formula; symmetry; case; functional; remark; result; observed
VZr₃O; Pm3̄m, #221; -; HSE; -; volume 17 Å³/atom; -
PtNO₂F₆; Cmmm, #65; at 6 GPa; HSE06+D3(BJ); -; magnetic moment per atom 0.1 μB/atom; -
Pb₃Sn₃Si₂; P3m1, #156; +1% biaxial strain in the (0001) plane; r²SCAN; -; εzz (z normal to the (0001) plane) -0.568 %; -
C₂Cl₄S₂; P2₁/c, #14; at 6 GPa; HSE06+D3(BJ); -; lowest q = 0 optical phonon frequency ν_opt (minus sign if imaginary) 65.96 cm^-1; -
MoSTe; Cm; -; rVV10; -; lowest q = 0 optical phonon frequency ν_opt (minus sign if imaginary) 75.90 cm^-1; -
ilmenite-type NbNaO₃; -; -; HSE; -; calculated band gap 5.7 eV; NbNaO3 (Pbcm): band gap = 3.26 eV
In₂TlRbCl₄; P2/m, #10; +3.6% biaxial strain in the (010) plane; LDA; -; "E_strained − E_unstrained 7.709 meV per atom; average in-plane stress (tensile positive) 1.090 GPa"; -
Ga5AlP3As3; P3m1; -; GGA-PBEsol; without LO-TO splitting; top zone-centre optical mode 440 cm^-1; -
VNbHfN₃; Cm, #8; -; LDA; -; mean density of states in a window of roughly ±0.2 eV centred on EF 0.559 states/eV per atom; -
Co₂C; Pnnm, #58; -2.4% uniaxial strain along [100]; OFR2; -; volume 9 Å³/atom; unstrained Co2C (Pnnm): volume = 9.38 Å³/atom (diffraction)
BiAlCu; P6₃mc, #186; -; HSE; -; lowest q = 0 optical phonon frequency ν_opt (minus sign if imaginary) 24.58 cm^-1; -
NiCoRuW; Pmmm, #47; +1% biaxial strain in the (001) plane; r²SCAN; -; calculated band gap 0.0 eV; -